First-principles data

With PBE, we obtain for Tl$_{2}$CdGeTe$_{4}$ [I-42m, #121] (ε = +2% along [001], all other strain components zero) (remark: without LO-TO splitting) an ω$_{max}$(Γ) of 204 1/cm.
With r2SCAN, we obtain for a nanosheet of SnS$_{2}$ (isotropic in-plane strain of +3%) (remark: without LO-TO splitting) an ω$_{max}$(Γ) of 345 1/cm.
With SevenNet-0 (machine-learned potential), we obtain for Ni$_{3}$Cu$_{3}$Sn$_{2}$ [Pmm2, #25] (remark: without LO-TO splitting) an ω$_{max}$(Γ) of 216 1/cm.
Calculations on Nb$_{4}$C$_{3}$Si MAX phase with PBEsol (remark: without LO-TO splitting) yield an ω$_{max}$(Γ) of 651 1/cm.
With PBEsol, we obtain for CsRbSbTlCl$_{6}$ [F-43m, #216] (remark: without LO-TO splitting) an ω$_{max}$(Γ) of 263 1/cm.
Calculations on zinc-blende AlP [F-43m, #216] (-3% biaxial strain in (110), no Poisson relaxation) with PBE (remark: without LO-TO splitting) yield an ω$_{max}$(Γ) of 461 1/cm. Measurements on unstrained AlP (zincblende, F-43m) find a zone-centre TO phonon of 54.5 meV.
Calculations on α-CsPbI3 [Pm-3m] (at 2 GPa) with PET-OMAD-S+D3(BJ) (machine-learned potential) (remark: without LO-TO splitting) yield an ω$_{max}$(Γ) of 132 1/cm.
Calculations on Pd$_{5}$TlSe [P4/mmm, #123] with PBEsol (remark: without LO-TO splitting) yield an ω$_{max}$(Γ) of 211 1/cm.
Calculations on wurtzite GaSb with PET-OMat-S (machine-learned potential) (remark: without LO-TO splitting) yield an ω$_{max}$(Γ) of 210 1/cm. Measurements on GaSb (F-43m) find a highest zone-centre phonon of 226 cm⁻¹ (by Raman scattering, on a bulk sample).
Calculations on half-Heusler NbCoSb [F-43m] with LDA (remark: without LO-TO splitting) yield an ω$_{max}$(Γ) of 238 1/cm.
With r2SCAN, we obtain for MgHgZn2Te4 [P-4m2] (-1.5% uniaxial strain along [100]) (remark: without LO-TO splitting) an ω$_{max}$(Γ) of 286 1/cm.
With SevenNet-0 (machine-learned potential), we obtain for KCdBi [P4/nmm, #129] (remark: without LO-TO splitting) an ω$_{max}$(Γ) of 101 1/cm.
With PBE, we obtain for Hf2ZrSnS8 [I-42m] (remark: without LO-TO splitting) an ω$_{max}$(Γ) of 382 1/cm.
Calculations on WTaGe$_{2}$Si$_{2}$ [P4/mmm, #123] with PBEsol (remark: without LO-TO splitting) yield an ω$_{max}$(Γ) of 407 1/cm.
With MACE-MPA-0 (machine-learned potential), we obtain for MoFe6Co [P-6m2] (remark: without LO-TO splitting) an ω$_{max}$(Γ) of 160 1/cm.
Calculations on KSbSe$_{2}$ [P2/c, #13] (biaxially strained by -3% in the (100) plane) with PBE (remark: without LO-TO splitting) yield an ω$_{max}$(Γ) of 213 1/cm.